DFT results

Crystal, Space group, System, Functional, Remark, Result, experimental value
GaInS2, -, "atomically thin sheet, lattice parameters set to InGaSe2 values", MS2, doubtful, VBM depth below vacuum 6.41 eV, -
MoO12W3, #25, (001) in-plane biaxial strain of -0.8%, DFT (PBE), -, strain energy 2.430 meV atom⁻¹; mean biaxial stress (tension positive) -3.191 GPa, -
Si, #12, -, PET-MAD-S 1.6 (machine-learned potential), without LO-TO splitting, maximum zone-center phonon frequency (no LO-TO splitting) 534 cm-1, "Si (diamond cubic, Fd-3m): highest zone-centre phonon 520 cm⁻¹ (single crystal, micro-Raman)"
Li2NbO6Ta, #146, (0001) in-plane biaxial strain of -0.8%, DFT (PBEsol), -, ε_zz (z normal to the (0001) plane) 0.492 %, -
CuRu4Ta2Ti3, #99, (001) in-plane biaxial strain of +0.8%, MACE-MPA-0 (machine-learned potential), -, volume 15.1 Å^3/atom, -
hexagonal perovskite Cl3NiRb, -, "(0001) plane strained biaxially by -2.25%, remaining dimensions unchanged", DFT (r2SCAN), -, lowest ω_opt(Γ) (< 0 if imaginary) 48.39 cm-1, -
CdMg2Te5Zn2, #44, -, DFT (r2SCAN), -, longest Te–neighbour distance in the first coordination sphere 2.822 Å, -
CoCr2Pd, #123, -, PET-OMat-S (machine-learned potential), -, lowest ω_opt(Γ) (< 0 if imaginary) 120.5 cm-1, -
F6FeMnRb2, #123, -, DFT (r2SCAN), -, total magnetic moment per atom 0.00 μ_B/atom, -
Ag2TaNbO6, C2, on the lattice of Na2TaNbO6, DFT (r2SCAN), -, mean nearest-neighbour (NN) spacing 2.035 Å; avg. NN distance at the Ag site (7 neighbors) 2.456 Å, -
RuNbO4, Cmmm, +2.4% uniaxial strain along [100], MACE-MPA-0 (machine-learned potential), -, strain energy 5.135 meV atom⁻¹; σ_uniaxial (tensile > 0) 5.795 GPa, -
FePdRh2, #99, -, PET-OMat-S (machine-learned potential), -, volume 14.0 Å^3/atom, -
S3SeSn2, #26, "ε_[010] = +1%, uniaxial", PBE+D3(BJ), -, lattice parameter along the a axis 3.702 Å; b 6.480 Å; cell length c 11.78 Å; theoretical density 4.848 g/cm³; mean nearest-neighbour (NN) spacing 2.610 Å; d_min(S–first shell) 2.587 Å, -
C5Si4Sn, #156, -, DFT (PBEsol), -, lowest ω_opt(Γ) (< 0 if imaginary) 99.74 cm-1, -
Sc2Te3, -, atomically thin sheet, hybrid DFT (HSE06), -, E_vac − E_CBM 4.47 eV, -
AuSbTe2, #160, (11-20) in-plane biaxial strain of -3%, PBE+D3, -, electronic density of states near the Fermi level (within about 0.2 eV) 0.566 states/eV per atom, -